DFT results

With rVV10, we obtain for the hafnium platinum sulfide HfPt3S8 (P-3m1) (lattice parameters set to TiPt3S8 values) (remark: without LO-TO splitting) a maximum zone-center phonon frequency (no LO-TO splitting) of 330 1/cm.
Calculations on alpha-cristobalite GeO2 (P41212) with HSE06 yield a theoretical band-gap energy of 5.47 eV. Measurements on GeO2 (rutile, P42/mnm) find a band gap of 4.68 eV (10 K, optical absorption).
With PBEsol, we obtain for Na2Li2Ca4SbAsP2 (Pm) an average volume per atom of 25.8 Å³/atom.
Calculations on Ba8Ge2AsP (I4/mmm) with PET-MAD-S 1.6 (machine-learned potential) yield a compression modulus of 27 GPa.
Calculations on the Ga-Bi compound GaBi (Fm-3m) with PBEsol+SOC yield a density of states N(E) averaged over approximately E_F ± 0.2 eV of 0.452 states/eV per atom and an average v_F of 12.48 10⁵ m/s.
With r²SCAN, we obtain for SrZn2Bi2 (C2/m) a density of states N(E) averaged over approximately E_F ± 0.4 eV of 0.073 states/eV per atom and a frequency of the highest optical mode at Γ in the computed cell of 155.1 1/cm.
Calculations on the Mg-La-Zn compound Mg2LaZn2 (I4/mmm) ((110) plane strained biaxially by -3%, remaining dimensions unchanged) with r²SCAN (remark: without LO-TO splitting) yield a maximum zone-center phonon frequency (no LO-TO splitting) of 299 1/cm.
Calculations on BeCu2SiS4 (I-42m) ((100) plane strained biaxially by +3%, remaining dimensions unchanged) with r2SCAN+D4 (remark: without LO-TO splitting) yield a maximum zone-center phonon frequency (no LO-TO splitting) of 545 1/cm.
Calculations on Ag4CaSb2 (R-3m) with HSE12s+SOC yield a theoretical band-gap energy of 0.00 eV.
Calculations on the molybdenum titanium silicide Mo2TiSi3 (Amm2) with PBEsol yield a ΔH_f of -0.46 eV/atom.
With r2SCAN+D3(BJ)-ATM, we obtain for LaY3O4Br2I2 (I4mm) a m_e* of 1.73 m0.
Calculations on the zirconium vanadium carbide ZrV2C2 (R-3m) with HSE06 yield an average volume per atom of 11.6 Å³/atom.
With PBEsol, we obtain for B3 CaO (remark: without LO-TO splitting) a maximum zone-center phonon frequency (no LO-TO splitting) of 382 1/cm. Measurements on CaO (Fm-3m) find a highest zone-centre phonon of 311 cm⁻¹.
Calculations on the beryllium mercury zinc sulfide BeHgZn2S4 (R3m) with r²SCAN yield a lowest optical-branch frequency at the BZ center (negative for an imaginary mode) of 28.29 1/cm, an average high-frequency dielectric constant of 6.011 and a mean long-wavelength refractive index of 2.452.
Calculations on CuAl2Se3I (Cm) with SevenNet-0 (machine-learned potential) yield an average volume per atom of 25.9 Å³/atom.
Calculations on the W-Co-Ru compound W2CoRu5 (I4/mmm) with HSE06 yield a compression modulus of 344 GPa.
With HSE06, we obtain for the Sr-Co-Pb compound SrCo2Pb2 (I4/mmm) a theoretical band-gap energy of 0.00 eV.
Calculations on HfIr (Cmmm) with r²SCAN yield an average volume per atom of 17.3 Å³/atom.
With HSE06+BSE, we obtain for double perovskite NaLa2TaO6 (remark: doubtful) a binding energy of the first direct exciton of 0.974 eV, an optical gap (lowest bright exciton) of 5.097 eV and a refractive index at 589 nm including excitonic effects of 2.122.
With r2SCAN+D3(BJ)-ATM, we obtain for GaAl3BAs5 (R3m) (biaxial ε_∥ = -0.75%, (0001) plane) an average volume per atom of 20.6 Å³/atom.
Calculations on Hf2PbC MAX phase ((0001) plane strained biaxially by +1.5%, remaining dimensions unchanged) with PBEsol (remark: without LO-TO splitting) yield a maximum zone-center phonon frequency (no LO-TO splitting) of 578 1/cm.
Calculations on WNbS2TeSe (Pm) with HSE06 (remark: doubtful: it includes the strain energy of another functional's geometry) yield a ΔH_f of -0.75 eV/atom.
With PBEsol, we obtain for the tantalum hafnium vanadium nitride Ta2HfVN4 (P4mm) a C33 of 493.1 GPa, a C44 of 77.34 GPa, a Voigt-Reuss-Hill Poisson ratio ν_VRH of 0.320, a longitudinal wave velocity of the polycrystalline aggregate of 6.163 km s⁻¹, a transverse acoustic velocity v_T in polycrystalline form of 3.173 km s⁻¹ and an elastic Debye temperature θ_D of 485.9 K.
With PBEsol, we obtain for Li2CdSiSeS2Te (P1) a compression modulus of 39 GPa.
Calculations on BiSeO (I4/mmm) (uniaxial strain ∥ [001]: +1%) with HSE06 yield a theoretical band-gap energy of 1.18 eV.
Calculations on the hafnium zirconium titanium telluride HfZrTiTe6 (P3m1) with rVV10 yield a density of states N(E) averaged over approximately E_F ± 0.2 eV of 0.414 states/eV per atom, a Voigt–Reuss–Hill shear modulus of 19.46 GPa, an E_Hill of 48.30 GPa, a C11 of 71.53 GPa, a C12 of 16.64 GPa and a C13 of 16.31 GPa.
With MACE-MPA-0 (machine-learned potential), we obtain for SbGaO2S (P4mm) (remark: without LO-TO splitting) a maximum zone-center phonon frequency (no LO-TO splitting) of 466 1/cm.
Calculations on the calcium tin sulfide CaSnS2 (P4/mmm) (biaxial ε_∥ = -1.5%, (001) plane) with BEEF-vdW yield an average volume per atom of 24.2 Å³/atom.
Calculations on L12 FePt3 (Pm-3m) (biaxial ε_∥ = -0.8%, (001) plane) with MVS (remark: not the ground state) yield a magnetic moment per atom of 1.27 μB per atom. In the lab, unstrained FePt3 (disordered fcc, Fm-3m) shows a saturation moment per atom of 1 μB (disordered by cold working, low temperature).
Calculations on PbV2O6 (C222) with r²SCAN yield a frequency of the highest optical mode at Γ in the computed cell of 972.5 1/cm.
With PBEsol, we obtain for the Rh-Ni-Cu-Al compound RhNiCuAl3 (Amm2) a longitudinal wave velocity of the polycrystalline aggregate of 5.913 km s⁻¹, a transverse acoustic velocity v_T in polycrystalline form of 2.966 km s⁻¹ and an elastic Debye temperature θ_D of 421.1 K.
Calculations on the sodium scandium indium chloride NaScIn2Cl6 (R3) with PET-MAD-S 1.6 (machine-learned potential) yield a Voigt–Reuss–Hill shear modulus of 6.09 GPa, an E_Hill of 16.29 GPa, a C11 of 29.44 GPa, a C12 of 19.71 GPa, a C13 of 11.97 GPa and a C33 of 16.43 GPa.